Crystal, Symmetry, System, Functional, Result, measured
iridium monoboride(107), "I4₁md, No. 109", -, DFT-r2SCAN, γ_surf 2.03 J/m2, -
Hf₂MoO₅, "P-1, No. 2", -, DFT-r2SCAN, magnetization M 0.00 μ_B/atom, -
MoSi₂O₇, "P2₁, No. 4", -, r²SCAN+rVV10, theoretical smallest direct gap 2.85 eV, -
Zn₂SnO₄(CO₂), "R-3m, No. 166", -, r²SCAN+rVV10, atomic volume 13.4 Å3/atom, -
GaSnSb, "P6₃mc, No. 186", start: HSE06, G₀W₀@HSE06 with spin-orbit coupling, "G₀W₀ margin of the topological class 0.18 eV; E_inv (G0W0, negative for inverted bands) -0.18 eV; lasting inversion energy from one-shot GW -0.18 eV", -
aluminum orthoarsenate, "P-62c, No. 190", -, r²SCAN+rVV10, magnetization M 0.00 μ_B/atom, -
sodium tetrahydridogallate, "Cmcm, No. 63", -, DFT-HSE06, theoretical band gap 5.93 eV, -
Al2RuVO6, P1, -, r²SCAN+U, enthalpy of formation -2.55 eV per atom, -
AgMg₂(PO₄)₂, "P-1, No. 2", -, DFT-HSE06, theoretical band gap 2.27 eV, -
V₆SiO₈, "P6₃mc, No. 186", -, DFT-HSE06, theoretical smallest direct gap 2.77 eV; D_calc 5.13 g/cm³; E_compound − E_competing phases 99 meV/atom, -
AgSbTeS, "Pnma, No. 62", start: HSE06, G₀W₀@HSE06, "min. Eg^dir (G0W0, HSE06 start) 1.88 eV; G0W0 offset of the lowest direct gap above the band gap (HSE06 starting point) 0.09 eV", -
Ag₃(HSeO₄)(SeO₄), "Cc, No. 9", -, DFT-r2SCAN, enthalpy of formation -0.57 eV per atom, -
Ba3FeTiN4, P21/m, -, DFT-r2SCAN, D_calc 5.22 g/cm³; E_compound − E_competing phases 103 meV/atom; cohesive energy Ec 4.81 eV per atom, -
CrVF₈, "P1, No. 1", -, r²SCAN+U+rVV10, maximum local magnetic moment 2.39 Bohr magnetons; magnetization 0.00 T; energy by which FM order is favored over the best competing order -6 meV per magnetic atom, -
Cu₂Hg₂SnSe₅, "P1, No. 1", -, r²SCAN+rVV10, atomic volume 25.8 Å3/atom, -
NiGa2O4, Imma, -, r²SCAN+U, magnetization M 0.00 μ_B/atom, -
CaCuSn, "P6₃/mmc, No. 194", -, DFT-r2SCAN, atomic volume 22.6 Å3/atom, -
Ni₃Pd₁₃, "Amm2, No. 38", -, DFT-r2SCAN, maximum local magnetic moment 1.24 Bohr magnetons; magnetization 0.38 T; magnitude of the spin polarization at the Fermi level 57 %, -
CuGeSbS₄, "R3c, No. 161", -, optB86b-vdW, magnetization M 0.00 μ_B/atom, -
KBaAs, "F-43m, No. 216", -, DFT-r2SCAN, D_calc 3.51 g/cm³; E_compound − E_competing phases 19 meV/atom; cohesive energy Ec 2.89 eV per atom, -
K₃Ni₃GeTa₃O₁₇, "P3m1, No. 156", -, the RPA on the volume (on r²SCAN's orbitals), volume in the random-phase approximation 11.03 Å3/atom, -
CuFeO2, P3221, -, DFT-HSE06, atomic volume 13.9 Å3/atom, CuFeO2 (R-3m): volume 11.41 Å³/atom (diffraction)
Cu₂Ni₇O₁₂, "C2/m, No. 12", -, r²SCAN+U, maximum local magnetic moment 1.66 Bohr magnetons; magnetization 0.00 T; energy by which FM order is favored over the best competing order -95 meV per magnetic atom, -
La5Al12, Pmmm, -, DFT-r2SCAN, D_calc 4.11 g/cm³; E_compound − E_competing phases 17 meV/atom; cohesive energy Ec 4.19 eV per atom; density of states at the Fermi level 0.41 per eV per atom, -